Simulation summary

DFT-r2SCAN run on KNiAlH6 (space group Imma, orthorhombic) finished: ΔHf = -0.17 eV per atom
DFT-r2SCAN run on WMn4Ni8Cd8 (space group P4/m, tetragonal) finished: ΔHf = 0.05 eV per atom
DFT-r2SCAN run on K2MoO4 (space group C2/m) finished: net magnetization = 0.00 μB per atom
DFT-r2SCAN run on Si2HCl (space group P3m1, trigonal) finished: modulus of rigidity = 13 GPa, E-modulus = 33 GPa
DFT-r2SCAN run on Ba4Ni2Ir3In (space group P2/m) finished: compression modulus = 30 GPa
DFT-HSE06 run on 2H-VSe2 finished: computed direct band gap = 0.94 eV
DFT-HSE06 run on Na2Se2 (space group P6_3/mmc, hexagonal) finished: computed bandgap = 1.41 eV
DFT-r2SCAN run on Fe3Te4 (space group Fd-3m) finished: ρ = 6.39 g/cm3, energy relative to the most stable decomposition products = 91 meV/atom, cohesive energy (E_coh) = 3.32 eV per atom, Fermi-level density of states = 0.84 per eV per atom
DFT-PBEsol run on NbW2B (space group Cmcm, orthorhombic), (150) slab finished: surface energy σ = 3.78 J/m²
DFT-r2SCAN run on NbFeSb (space group Pnma, orthorhombic) finished: computed bandgap = 0.00 eV [experiment: NbFeSb (F-43m): band gap = 0.41 eV (room-temperature FTIR reflectance)]
r²SCAN+rVV10 run on K2La2Zn13 (space group R-3m, rhombohedral) finished: mean atomic volume = 20.4 Å^3/atom
r²SCAN+U run on TiWO5 (space group Pnma, orthorhombic) finished: net magnetization = 0.00 μB per atom
DFT-r2SCAN run on Rb2Mg2SbAs (space group P4mm, tetragonal) finished: compression modulus = 24 GPa
DFT (LDA) run on Zr7WB16 (space group P6/mmm) finished: computed bandgap = 0.00 eV
r²SCAN+U run on MgNiGeO4 (space group Imma, orthorhombic) finished: mean atomic volume = 10.0 Å^3/atom
r²SCAN+rVV10 run on In11Se16 (space group P3m1), no spin finished: ΔHf = -0.62 eV per atom
DFT-r2SCAN run on Rb2PaTaO6 (space group Fm-3m) finished: ρ = 7.57 g/cm3, energy relative to the most stable decomposition products = 6 meV/atom, cohesive energy (E_coh) = 6.39 eV per atom
DFT-r2SCAN run on Na5TlO4 (space group Pbca, orthorhombic) finished: ε∞ (r2SCAN) = 3.34
DFT-HSE06 run on AgRhS2 (space group R-3m, rhombohedral) finished: ΔHf = -0.56 eV per atom
DFT-r2SCAN run on MnFe3BAs2 (space group P4_2/m, tetragonal) finished: ρ = 7.27 g/cm3, energy relative to the most stable decomposition products = 100 meV/atom, cohesive energy (E_coh) = 4.33 eV per atom, Fermi-level density of states = 0.41 per eV per atom
r²SCANh run on Rb31BaAcTi7O32 (space group P1, triclinic) finished: computed bandgap = 3.07 eV
DFT-HSE06 run on GaAlSb2 (space group I-42d, tetragonal) finished: computed direct band gap = 1.58 eV, computed energy gap including spin-orbit interaction = 1.19 eV
HSE06, as a correction to r²SCAN run on GeSi2O6 (space group Pnma, orthorhombic), (100) slab, against: GaAs finished: E_vac − E_VBM (HSE06) = 9.77 eV, HSE06 electron affinity = 3.85 eV
DFT-r2SCAN run on NaSr6O6F (space group R-3, rhombohedral) finished: ρ = 4.65 g/cm3, energy relative to the most stable decomposition products = 60 meV/atom, cohesive energy (E_coh) = 5.04 eV per atom